We ran r²SCAN on antifluorite Na2Se in Fm-3m and found that its V/N is 26 Å3/atom. In the lab, it shows a volume of 26.31 Å³/atom (diffraction). When rhombohedral Li7MgN3 in R-3m, no. 166 is calculated with r²SCAN, the formation energy from the elements is -0.5 eV per atom. When Ag2InGaTe4 in I-4 is calculated with r²SCAN, the V/N is 32 Å3/atom. When orthorhombic bismuth chloride (BiCl3) in Cmcm, no. 63 is calculated with r²SCAN, the V/N is 26 Å3/atom. In experiments on BiCl3 (Pna21), the volume is 27.58 Å³/atom (diffraction). We ran r²SCAN on tetragonal Cd2GeSiP4 in I-4, no. 82 and found that its net magnetization is 0.0 μ_B/atom. We ran r²SCAN on Ta2CuSnAs4 in I-42m (no spin) and found that its formation energy from the elements is 0.1 eV per atom. When monoclinic HfSe2S in P21/m, no. 11 is calculated with r2SCAN+rVV10, the formation energy from the elements is -1.3 eV per atom. We ran r2SCAN+rVV10 on CsBiGeS4 in P21 and found that its V/N is 28 Å3/atom. As measured, CsBiGeS4 (P21/c) has a volume of 28.72 Å³/atom (153 K, diffraction). We ran r2SCAN+U fit to orders on Fe4F13 in P4/mmm (transition: Néel) and found that its Néel temperature in the mean-field approximation from a fit to the energies of magnetic configurations is 619 K, its Curie-Weiss temperature from energy mapping is -657 K, its spin-wave bandwidth (total-energy mapping method) is 65 meV and its spin-wave velocity (total-energy mapping) is 21.6 km/s. When triclinic Cu3Nb2O8 in P-1, no. 2 is calculated with r²SCAN, the mass density is 5.59 g/cm3, the energy above the convex hull of competing phases is 24 meV/atom and the E_coh per atom is 5.52 eV per atom. When monoclinic NaCo3CrS5 in Cm, no. 8 is calculated with r²SCAN, the V/N is 18 Å3/atom. We ran r²SCAN on tetragonal Ti7Ru9Sn4 in I-4, no. 82 and found that its highest magnetic moment on any atom is 1.13 Bohr magnetons, its magnetisation μ0M is 0.00 T, its absolute spin polarisation at the Fermi level is 0.0 % and its lowest energy among non-FM spin configurations, referenced to FM is -19 meV per magnetic atom. When monoclinic As2TeSe2 in Cm, no. 8 is calculated with r2SCAN+D4, the interlayer sliding barrier is 3.72 meV/Å^2 and the energy barrier for interlayer sliding at the more resistant gap if two exist is 3.72 meV/Å^2. We ran r2SCAN+U on cubic CsMnVO4 in F-43m, no. 216 and found that its mass density is 3.27 g/cm3 and its energy above the convex hull of competing phases is 31 meV/atom. We ran r²SCAN on orthorhombic potassium metaphosphate (KPO3) in Pnma, no. 62 and found that its theoretical VBM–CBM gap is 5.7 eV. We ran r2SCAN+rVV10 on hexagonal K2HfS3 in P63/mcm, no. 193 and found that its mass density is 3.83 g/cm3 and its E_coh per atom is 4.67 eV per atom. When tetragonal ZrFe4Ga4Al4 in I4/mmm, no. 139 is calculated with r²SCAN, the net magnetization is 0.5 μ_B/atom. We ran r2SCAN+rVV10 on monoclinic Ag2BiF7 in C2/c, no. 15 and found that its formation energy from the elements is -1.8 eV per atom. We ran r²SCAN on V5Si3C in P63/mcm and found that its mass density is 5.47 g/cm3, its energy above the convex hull of competing phases is 23 meV/atom, its E_coh per atom is 5.64 eV per atom and its electronic density of states at the Fermi level N(EF) is 0.73 per eV per atom. We ran HSE06+D3 on GeS2Br6F6 in P-3 and found that its theoretical smallest direct band-gap energy Eg,dir is 3.56 eV and its mass density is 3.57 g/cm3. We ran r²SCAN on cubic Li6NbPS8 in F-43m, no. 216 and found that its V/N is 27 Å3/atom. We ran r²SCAN on hexagonal NaCuMnTe2 in P-6m2, no. 187 and found that its highest magnetic moment on any atom is 4.20 Bohr magnetons, its magnetisation μ0M is 0.00 T and its lowest energy among non-FM spin configurations, referenced to FM is -82 meV per magnetic atom. When Cr5Ga3 in I4/mcm is calculated with r²SCAN, the highest magnetic moment on any atom is 3.16 Bohr magnetons, the magnetisation μ0M is 0.00 T, the absolute spin polarisation at the Fermi level is 0.0 % and the lowest energy among non-FM spin configurations, referenced to FM is -508 meV per magnetic atom. When orthorhombic Na2AgSb in Cmcm, no. 63 is calculated with r2SCAN+rVV10, the mass density is 4.46 g/cm3, the energy above the convex hull of competing phases is -30 meV/atom and the E_coh per atom is 2.48 eV per atom. When KCu2As4 in I4/mmm is calculated with r²SCAN, the formation energy from the elements is -0.2 eV per atom. We ran r2SCAN+rVV10 on hexagonal WCoB in P-62m, no. 189 and found that its εd of occupied Co states is -2.92 eV. When Ca2Fe2O5 in Ima2 is calculated with r2SCAN+U, the mass density is 4.04 g/cm3 and the energy above the convex hull of competing phases is -33 meV/atom. In the lab, Ca2Fe2O5 (srebrodolskite, Pnma) shows a density of 4.03 g/cm³ (calculated from X-ray cell). When tetragonal CuZn2GaSe4 in I-4, no. 82 is calculated with r2SCAN+rVV10, the net magnetization is 0.0 μ_B/atom. When orthorhombic LiSrIr in Pnma, no. 62 is calculated with HSE06, the theoretical VBM–CBM gap is 0.0 eV. When trigonal Rb2C6I in P-3m1, no. 164 is calculated with rev-vdW-DF2, the formation energy from the elements is -0.3 eV per atom. When monoclinic PdBrCl in C2, no. 5 is calculated with r2SCAN+rVV10, the net magnetization is 0.0 μ_B/atom. When cubic magnesium molybdate (MgMoO4) in F-43m, no. 216 is calculated with HSE06, the theoretical smallest direct band-gap energy Eg,dir is 6.31 eV, the mass density is 1.98 g/cm3 and the energy above the convex hull of competing phases is -24 meV/atom. Experiment gives MgMoO4 (C2/m) an optical gap of 4.97 eV (the energy at which the edge's Urbach tails converge, from 100 to 500 K, by optical absorption, on a single crystal).